D022 Ni3Mo
functional: OFR2
volume: 11.5 Å³ per atom
measured: Ni3Mo (Pmmn): volume 11.90 Å³/atom (diffraction)

InAuAg3La (R3m, no. 160)
functional: MACE-MPA-0 (machine-learned potential)
volume: 21.5 Å³ per atom

SnGe12Si3 (P3m1, no. 156), (0001) in-plane biaxial strain of -1.5%
functional: LDA
volume: 21.9 Å³ per atom

Mg3CdTe4 (P-43m), at 1 GPa
functional: GGA-PBEsol
volume: 32.8 Å³ per atom

Zn3CdSe3Te (P3m1, no. 156), -0.75% strain applied along the [11-20] axis
functional: r²SCAN
volume: 25.5 Å³ per atom

NiCuMoTi3 (I4/mmm, no. 139)
functional: HSE06
volume: 14.5 Å³ per atom

SnSi7 (Amm2, no. 38)
functional: GGA-PBEsol
volume: 21.6 Å³ per atom

ZrIn2F6 (C2/m, no. 12), +1% strain applied along the [100] axis
functional: r²SCAN
remark: doubtful: the cell may not be fully relaxed
volume: 19.5 Å³ per atom